## rock-salt YbTe
DFT-PBE results
magnetization M: 0.00 μB per atom

## orthorhombic SrMnTc$_2$O$_6$ [Pmn2$_1$]
r²SCAN+U results
magnetization M: 0.00 μB per atom

## orthorhombic U$_2$Ir$_2$Ge$_3$Sb [Immm]
DFT-PBE results
magnetization M: 0.23 μB per atom

## triclinic Cr$_2$F$_9$ [P1]
r²SCANh results
magnetization M: 0.27 μB per atom

## orthorhombic MnCoB$_2$ [Pmc2$_1$]
DFT (r2SCAN) results
magnetization M: 0.58 μB per atom
experiment: Co0.5Mn0.5B (alloy, Pnma): saturation moment per atom 0.4245 μB (VSM)

## trigonal GeC$_3$F [P$\bar{3}$m1]
r²SCAN+rVV10 results
magnetization M: 0.00 μB per atom

## rhombohedral Ba$_7$Ga$_2$Sb$_6$ [R3]
DFT (r2SCAN) results
magnetization M: 0.00 μB per atom

## tetragonal Na$_2$ZnWO$_5$ [P4/nmm]
DFT (r2SCAN) results
magnetization M: 0.00 μB per atom

## monoclinic TaSCl$_3$ [P2/c]
r²SCAN+rVV10 results
magnetization M: 0.00 μB per atom

## monoclinic Tl$_2$HgTe$_2$ [P2$_1$/c]
r²SCAN+rVV10 results
magnetization M: 0.00 μB per atom

## monoclinic Li$_4$Cr$_2$TcO$_7$ [Cm]
r²SCAN+rVV10 results
magnetization M: 0.00 μB per atom

## Mn2SnO6 [P42/mnm]
DFT-PBE results
magnetization M: 0.00 μB per atom

## Ca8H [Fm-3m]
DFT (r2SCAN) results
magnetization M: 0.00 μB per atom

## tetragonal BeP$_2$O$_4$F$_4$ [P4$_1$2$_1$2]
r²SCAN+rVV10 results
magnetization M: 0.00 μB per atom

## U4O11 [Cmmm]
r²SCAN+U results
magnetization M: 0.00 μB per atom

## cubic Ti$_2$TcSi [Fm$\bar{3}$m]
DFT (r2SCAN) results
magnetization M: 0.00 μB per atom

## cubic Ti$_2$CoAs$_2$ [Pn$\bar{3}$m]
DFT-PBE results
magnetization M: 0.00 μB per atom

## orthorhombic GdU$_2$O$_6$F [Aem2]
DFT (r2SCAN) results
remark: the magnetic order is undecided
magnetization M: 0.90 μB per atom

## cubic Zr$_6$TiFe$_{14}$Co$_8$ [Fm$\bar{3}$m]
DFT (r2SCAN) results
magnetization M: 1.35 μB per atom

## Sr4HgCdSn2 [P4/mmm]
DFT (r2SCAN) results
magnetization M: 0.00 μB per atom

## orthorhombic CsTiBr$_3$ [Cmcm]
r²SCAN+rVV10 results
magnetization M: 0.00 μB per atom

## TlK2ClF4 [P4/mmm]
DFT (r2SCAN) results
magnetization M: 0.00 μB per atom

## triclinic As$_3$POS$_5$ [P1]
r²SCAN+D4 results
magnetization M: 0.00 μB per atom

## tetragonal KNaGeF$_6$ [P4/nmm]
DFT (r2SCAN) results
magnetization M: 0.00 μB per atom

## SrCu [P63/mmc]
DFT (r2SCAN) results
magnetization M: 0.00 μB per atom

## stannite Ag$_2$CdGeSe$_4$ [I$\bar{4}$2m]
r²SCAN+rVV10 results
magnetization M: 0.00 μB per atom

## rhombohedral Rb$_4$I$_3$Br [R$\bar{3}$m]
r²SCAN+rVV10 results
magnetization M: 0.00 μB per atom

## hexagonal KCuTh(CN$_2$)$_3$ [P6$_3$]
r²SCANh results
magnetization M: 0.00 μB per atom

## CaPdTe [Pnma]
DFT-PBE results
magnetization M: 0.00 μB per atom

## cubic MnRuGa$_2$ [Fm$\bar{3}$m]
DFT (r2SCAN) results
magnetization M: 0.87 μB per atom

## orthorhombic FeB$_2$ [Pnma]
DFT (r2SCAN) results
magnetization M: 0.00 μB per atom

## monoclinic Li$_2$CrCl$_3$F [C2/m]
r²SCAN+U results
remark: the magnetic order is undecided
magnetization M: 0.57 μB per atom